DFT results

DFT-LDA predicts that Ge3Se4 [C2/m] has a computed energy gap of 0.00 eV.
GGA-PBEsol gives VCu8 [I4/mmm] (remark: not the ground state) a DOS within ~0.2 eV of E_F of 0.757 states/eV per atom, a spin polarization near the Fermi level of 31.82 % and a maximum local spin moment of 1.650 μB.
r2SCAN meta-GGA gives lanthanum silver gold oxide (La₂AgAuO₄) [P-1] (under uniaxial strain of +1% in the [010] direction) an E(ε) − E(0) of 0.403 meV per atom and an applied uniaxial stress (σ > 0 for tension) of 0.806 GPa.
DD-r2SCANH predicts that Bi2Ge2O7 [Fd-3m] has a computed energy gap of 4.26 eV.
GGA-PBEsol gives titanium oxide (TiO₂) [P6₃/mmc] (at p = 4 GPa) a unit-cell edge length a of 5.829 Å, a lattice parameter c of 9.495 Å, a crystal density of 1.899 g/cm3, a nearest-neighbor distance averaged over all atoms of 1.783 Å, a min. O–1NN distance of 1.783 Å and a largest O–ligand distance in the first coordination shell of 1.783 Å. In the lab, TiO2 (phase not stated) at ambient pressure shows a density of 4.26 g/cm³.
DFT-LDA predicts that intermetallic CoAuCuBi₃ [P-3m1] (at p = 3 GPa) has a DOS within ~0.4 eV of E_F of 0.679 states/eV per atom.
rVV10 predicts that TaNb₂Se₆H₃ [Cc] has a formation energy from the elements of -0.70 eV atom⁻¹.
PBEsol+DMFT predicts that Ti2GaC MAX phase [P63/mmc] has a largest persistent d-electron local moment in the paramagnet of 0.063 μB, an instantaneous d-shell moment (maximum over sites) of 1.548 μB and a quasiparticle mass enhancement 1/Z of 1.105.
r2SCAN+rVV10 gives MoSeTe [Cm] (biaxially strained by -1.5% in the (100) plane) (remark: doubtful) a reciprocal of the direction-averaged inverse hole effective mass of 0.980 m0.
LDA+SOC gives CoPt3 [Pm-3m] (-0.5% uniaxial strain along [001]) a magnetic moment per atom of 0.64 μ_B/atom. When unstrained Co0.25Pt0.75 (Pm-3m) is measured, the saturation moment per atom is 0.7 μB.
SevenNet-0 (machine-learned potential) gives BAl3As2P2 [Pm] a formation energy from the elements of -0.33 eV atom⁻¹.
PET-MAD-S 1.6 (machine-learned potential) gives Rb2NbI6 [Fm-3m] a formation energy from the elements of -1.25 eV atom⁻¹.
HSE06 hybrid DFT gives copper vanadium oxide (CuV₂O₆) [P-1] (under uniaxial strain of -2% in the [001] direction) a maximum local spin moment of 0.767 μB. In experiments on unstrained CuV2O6 (triclinic, P-1), the ordered moment is 0.72 μB (for Cu, 0 K, powder neutron diffraction with NMR extrapolation).
BEEF-vdW gives Cd3Hg2S5 [Imm2] a volume of 27.1 Å^3/atom.
DFT-LDA predicts that V3S2Te4 [P3m1] (remark: doubtful: it includes the strain energy of another functional's geometry) has a formation energy from the elements of -0.48 eV atom⁻¹.
HSE12s+SOC gives La2Cu2O5 [Pbam] (+1.2% biaxial strain in the (001) plane) a DOS within ~0.4 eV of E_F of 0.188 states/eV per atom.
r2SCAN meta-GGA predicts that intermetallic Ag₅In₃ [C2/m] (remark: doubtful: the cells may differ in a second way, such as a distortion that only some of them made, so their differences needn't come from the stated change) has a formation energy from the elements of -0.02 eV atom⁻¹.
GGA-PBEsol predicts that scrutinyite-type SnO₂ (under uniaxial strain of -1.2% in the [001] direction) has a median optical excitation energy of 8.265 eV, an E(ε) − E(0) of 1.241 meV per atom and an applied uniaxial stress (σ > 0 for tension) of -2.604 GPa.
GGA-PBEsol predicts that CaAu2Sn7 [I4/mmm] (+2.25% uniaxial strain along [001]) has a DOS within ~0.2 eV of E_F of 0.469 states/eV per atom and an applied uniaxial stress (σ > 0 for tension) of 0.413 GPa.
HSE06+D3 predicts that La₂Te₂S [R-3m] (biaxially strained by +1.5% in the (0001) plane) has a volume of 36.3 Å^3/atom.
vdW-DF-cx predicts that Ba3Nb2TiO9 [P-3m1] has a DOS within ~0.4 eV of E_F of 0.235 states/eV per atom.
r2SCAN meta-GGA gives Ag4PtCu3 [C2/m] a unit-cell edge length a of 9.379 Å, a unit-cell parameter b of 5.597 Å, a lattice parameter c of 5.544 Å, a crystal density of 11.31 g/cm3, a nearest-neighbor distance averaged over all atoms of 2.731 Å and a lattice angle β of the conventional cell of 124.4 °.
PET-OMat-S (machine-learned potential) predicts that cobalt tin sulfide (Co₃Sn₂S₂) [R-3m] (biaxially strained by -1.5% in the (10-10) plane) has an E(ε) − E(0) of 4.459 meV per atom and a ⟨σ_∥⟩ (tension positive) of -3.111 GPa.
HSE12s gives Sr₂Ca₄SeTe₅ [C2/m] (+2% axial strain along [010] at fixed cross-section) a computed energy gap of 2.36 eV.